DFT results

| Compound | Space group | Case | Functional | Remark | Result | experiment |
|---|---|---|---|---|---|---|
| tetragonal KMnF₂Cl₂ | P4/mmm, no. 123 | - | DFT (r2SCAN) | - | volume 20 Å³ per atom | - |
| wurtzite cadmium telluride | P6₃mc, no. 186 | applied [11-20]–[1-100] shear of +1.2% | hybrid DFT (HSE06) | - | computed band gap 1.5 eV | CdTe (P63mc): band gap = 1.47 eV (film, UV-Vis absorption) |
| tetragonal Cu₄PtAl₅ | P4/mmm, no. 123 | - | AM05 | - | near-Fermi-level density of states (DOS, window half-width ≈ 0.2 eV) 0.246 states/eV per atom | - |
| cubic NbPtCu₄ | F-43m, no. 216 | (001)-plane biaxial strain: +1.2% | DFT (PBEsol) | - | volume 13 Å³ per atom | - |
| Hf3PdCoNiAl3 | P-6 | - | DFT-LDA | - | near-Fermi-level density of states (DOS, window half-width ≈ 0.2 eV) 0.427 states/eV per atom | - |
| TaVSi2As2 | P4mm | +3.6% biaxial strain in the (110) plane, other dimensions held | DFT-LDA | - | near-Fermi-level density of states (DOS, window half-width ≈ 0.2 eV) 0.271 states/eV per atom; energy difference ΔE with respect to the unstrained lattice 47.57 meV per atom; average of the two in-plane principal stresses (tension taken as positive) 13.14 GPa | - |
| Mg2Y6N | Fm-3m | -2.4% biaxial strain in the (001) plane | TASK | - | near-Fermi-level density of states (DOS, window half-width ≈ 0.2 eV) 0.544 states/eV per atom | - |
| orthorhombic rubidium lead bromide (RbPbBr₃) | Pnma, no. 62 | - | DFT (PBEsol) | - | conduction-band effective mass 0.57 mₑ | - |
| cubic K₃SbBr₆ | Fm-3m, no. 225 | - | PET-OMat-S (machine-learned potential) | - | heat of formation -1.4 eV per atom | - |
| tetragonal NaBaAgHfS₄ | P-42₁m, no. 113 | - | hybrid DFT (HSE06) | - | volumetric mass density 4.598 g/cm3; average nearest-neighbor distance 2.568 Å; a-axis lattice constant 7.083 Å; cell length c 8.276 Å | - |
| monoclinic SrCaAl₂O₅ | Cm, no. 8 | - | hybrid DFT (HSE06) | - | computed minimum direct energy gap 4.924 eV; median optical transition energy 11.93 eV | - |
| monoclinic ordered ZrS₀.₅Se₁.₅ | Cm, no. 8 | - | r2SCAN+rVV10 | - | computed band gap 0.0 eV | - |
| tetragonal Fr₂AsOF₅ | I4mm, no. 107 | -2.4% strain applied along the [110] axis | DFT (r2SCAN) | - | computed minimum direct energy gap 4.085 eV | - |
| monoclinic Pb₇S₂Se₂Te₃ | C2/m, no. 12 | - | PET-OMat-S (machine-learned potential) | without LO-TO splitting | highest-frequency Γ mode without LO–TO splitting 171 cm⁻¹ | - |
| rhombohedral Mg₃Ga₂O₆ | R3m, no. 160 | lattice parameters set to Mg₃In₂O₆ values | hybrid DFT (HSE06) | - | average nearest-neighbor distance 2.037 Å; average Ga-site bond length (first coordination sphere) 2.094 Å | - |
| monoclinic W₁₀O₂₉ | P2/m, no. 10 | - | DFT (r2SCAN) | - | a-axis lattice constant 12.09 Å; lattice constant b 3.775 Å; cell length c 23.70 Å; volumetric mass density 7.091 g/cm3; average nearest-neighbor distance 1.833 Å; lattice parameter β (conventional cell) 94.40 ° | a = 12.08, b = 3.782, c = 23.62 Å (polycrystal, powder X-ray diffraction, on the paper's own axes), density = 7.15 g/cm³ (β-tungsten oxide (WO2.9), monoclinic) |
| Hg4SeSTe2 | I-4 | - | Stillinger-Weber (force field) | - | bulk modulus K 49 GPa | - |
| tetragonal gallium bismuthide (GaBi) | I4/m, no. 87 | at 3 GPa | PET-OMat-S (machine-learned potential) | - | volume 25 Å³ per atom | - |
| monoclinic Y₂ScAlO₆ | C2/m, no. 12 | - | DFT (PBEsol) | - | transverse acoustic velocity v_T in polycrystalline form 3.864 km s⁻¹; θ_D from elastic constants 576.0 K | - |
| HgTe | P63/mmc | at 2 GPa | optPBE-vdW | - | near-Fermi-level density of states (DOS, window half-width ≈ 0.2 eV) 0.575 states/eV per atom; mean magnitude of the group velocity on the Fermi surface 3.152 10⁵ m/s | - |
| Cd2SnSSe2 | P-3m1 | - | PET-MAD-S 1.6 (machine-learned potential) | - | G_VRH 27.32 GPa; Young's modulus (Voigt–Reuss–Hill average) 71.68 GPa; elastic modulus C11 97.41 GPa; elastic modulus C12 46.13 GPa; elastic modulus C13 46.44 GPa; elastic modulus C33 98.51 GPa | - |
| rhombohedral NbAg₄ | R-3m, no. 166 | - | PET-OMat-S (machine-learned potential) | - | G_VRH 20.45 GPa; Young's modulus (Voigt–Reuss–Hill average) 57.38 GPa; elastic modulus C11 133.4 GPa; elastic modulus C12 99.33 GPa; elastic modulus C13 67.35 GPa; elastic modulus C33 153.8 GPa | - |
| monoclinic AgPtCu₂ | P2/c, no. 13 | (001)-plane biaxial strain: +2% | EAM (force field) | - | energy difference ΔE with respect to the unstrained lattice 7.166 meV per atom; average of the two in-plane principal stresses (tension taken as positive) 3.959 GPa | - |
| monoclinic Lu₂OS₂ | P2₁/c, no. 14 | - | hybrid DFT (HSE06) | - | volumetric mass density 7.779 g/cm3; average nearest-neighbor distance 2.406 Å; a-axis lattice constant 8.148 Å; lattice constant b 6.756 Å; cell length c 6.763 Å; lattice parameter β (conventional cell) 99.47 ° | - |